Crystal  Space group  Case  Method  Remark  Result  measured
HfO4Si  Cmmm, no. 65  -  revTPSS  -  atomic volume 10.2 Å3/atom  HfO4Si (I41/amd): volume = 10.73 Å³/atom (diffraction)
MgN2Si  R3m, no. 160  (0001) in-plane biaxial strain of -1.5%  GGA-PBE  doubtful  harmonic average of the effective mass of holes over crystal directions 0.864 m0  -
ordered AlSe0.875S0.125  P3m1, no. 156  -  PBE+D3(BJ)  -  atomic volume 24.1 Å3/atom  -
Bi3GeSbTe7  P3m1, no. 156  (0001) in-plane biaxial strain of +1.2%  GLLB-SC  -  electron band mass 0.15 m0  -
HfTe2  P-3m1  -  rev-vdW-DF2  doubtful  average Fermi velocity 4.570 10⁵ m/s  -
Al2InN6Sc3  Cm, no. 8  +1.5% biaxial strain in (001), no Poisson relaxation  LDA  -  computed electronic band gap 1.09 eV  -
ordered Hf0.5Zr0.5O2  P-4m2, no. 115  -  HSE06+D3(BJ)  -  computed electronic band gap 5.95 eV  -
BiGeSbTe4  R3m, no. 160  -  rVV10  -  formation energy per atom -0.01 eV per atom  -
ordered Ge2.5Si0.5N4  R-3m, no. 166  +2.25% biaxial strain in (11-20), no Poisson relaxation  GGA-PBE  doubtful  harmonic average of the effective mass of holes over crystal directions 0.802 m0; strain energy per atom 16.66 meV atom⁻¹  -
GeTe  -  isolated sheet, ε_biax = -0.5% in plane  GGA-PBEsol  -  computed Eg (direct) 0.694 eV  -
Sn2GeC  Cm  -  PET-MAD-S 1.6 (machine-learned potential)  -  formation energy per atom 0.88 eV per atom  -
WMoTe4  -  sheet, -1% biaxial strain in its plane  GGA-PBEsol  -  lowest ω_opt(Γ) (< 0 if imaginary) 75.97 cm⁻¹  -
ordered SrZr0.5Hf0.5O3  P4/mmm, no. 123  -  GGA-PBEsol  -  computed electronic band gap 3.42 eV  -
Mo3ReS8  Pmm2, no. 25  -  PBE+D3(BJ)  -  a 3.134 Å; unit-cell parameter b 12.05 Å; lattice parameter c 5.451 Å; theoretical density 5.894 g/cm³; average nearest-neighbor distance 2.392 Å  -
LuO7Si2Y  C2, no. 5  +1.6% strain applied along the [001] axis  r²SCAN  -  electron band mass 0.50 m0  -
Au4Br2ClN3  C2, no. 5  -  rev-vdW-DF2  doubtful  mean density of states in a window of roughly ±0.2 eV centred on EF 0.222 states/eV per atom  -